DFT results

Ca2InNbO6 [P21/c], (001) surface, ending in 2 O over InNb, from the bulk band edges; DFT-r2SCAN; ionization energy 6.64 eV
KAlTe2 [I4/mcm], (100) surface, ending in Te over KAl, from the bulk band edges; r2SCAN+rVV10; ionization energy 5.65 eV
α-hafnium oxide phosphate, (001) surface plane, terminated by HfO3 over OP, from the bulk band edges; DFT-HSE06; ionization energy 7.47 eV
Cu2GaBSe4 [I-4], (101) surface, ending in Se over Ga, from the bulk band edges; DFT-r2SCAN; ionization energy 5.05 eV
titanium dioxide-II [Pbcn], (110) surface plane, terminated by O over Ti, from the bulk band edges; DFT-HSE06; ionization energy 8.35 eV; vs experiment: TiO2 (P42/mnm): ionisation energy 8.2 eV ((110) face)
HfTi2Pd4Sb4 [I-42m], (001) surface plane, terminated by a half-occupied layer of Pd over HfSb2, from the bulk band edges; DFT-HSE06; ionization energy 4.75 eV
C12H12BN8Tl [P-1], (100) surface plane, terminated by Tl over H, from the bulk band edges; r2SCAN+rVV10; ionization energy 5.76 eV
ZrNb3(PO4)6 [R3], (10-14) surface plane, terminated by Nb2O4 over O, from the bulk band edges; DFT-HSE06; ionization energy 5.89 eV
chalcopyrite-type zinc silicon phosphide, (001) surface plane, terminated by a half-occupied layer of P over ZnSi, from the bulk band edges; DFT-HSE06; ionization energy 6.19 eV
SbAsO4 [P21/m], (001) surface plane, terminated by Sb over 2 O, from the bulk band edges; r2SCAN+rVV10; ionization energy 6.52 eV
CsAlCl4 (cesium tetrachloroaluminate) [Pnma], (001) surface plane, terminated by Cl over Cl and CsCl2, from the bulk band edges; r2SCAN+rVV10; ionization energy 8.09 eV
Hg2Cd3SeS4 [I-4m2], (100) surface, ending in Hg2Cd3SeS4 over Hg2Cd3SeS4, from the bulk band edges; DFT-HSE06; ionization energy 6.16 eV
TaNS [R-3m], (0001) surface plane, terminated by S over Ta, from the bulk band edges; DFT-HSE06; ionization energy 6.94 eV
KSmF4 [Pnma], (101) surface plane, terminated by F over a half-occupied layer of F, K, a half-occupied layer of F and Sm, from the bulk band edges; DFT-HSE06 (remark: 4f levels left out); ionization energy 9.31 eV
tetragonal spinel copper chromite, (110) surface plane, terminated by Cu over 2 O, from the bulk band edges; DFT-HSE06; ionization energy 6.48 eV
Ba2MgC6O6N6 [R-3], (0001) surface, ending in Ba over C3O3N3, from the bulk band edges; DFT-r2SCAN; ionization energy 5.49 eV
HfNb3O6 [R-3], (21-34) surface plane, terminated by HfNb3O6 over HfNb3O6, from the bulk band edges; DFT-r2SCAN; ionization energy 4.10 eV
C4H20MnN4O18V6 [P-1], (01-1) surface plane, terminated by H (out of O2H2) over a half-occupied layer of H, COH (out of C2OH2), a half-occupied layer of H, 2 N, CH (out of C2OH2), a half-occupied layer of H, VO2, H, O2H (out of O2H2) and O, from the bulk band edges; DFT-HSE06; ionization energy 6.17 eV
CsSbS2 [P21/c], (010) surface, ending in S over Sb, from the bulk band edges; DFT-HSE06; ionization energy 6.11 eV
SrCuF4 [I4/mcm], (101) surface, ending in F over Cu, from the bulk band edges; DFT-r2SCAN; ionization energy 7.40 eV
YOF (yttrium oxyfluoride) [Pnma], (100) surface plane, terminated by F over Y, from the bulk band edges; DFT-HSE06; ionization energy 8.01 eV
CuGaGeTe4 [I-4], (001) surface, ending in Ga over 2 Te, from the bulk band edges; r2SCAN+rVV10; ionization energy 4.85 eV
delta-yttrium sulfide, (001) surface plane, terminated by S over Y, from the bulk band edges; DFT-r2SCAN; ionization energy 5.48 eV
LiMn2O4 [C2/m], (100) surface, ending in Li over 2 O, from the bulk band edges; DFT-HSE06; ionization energy 5.66 eV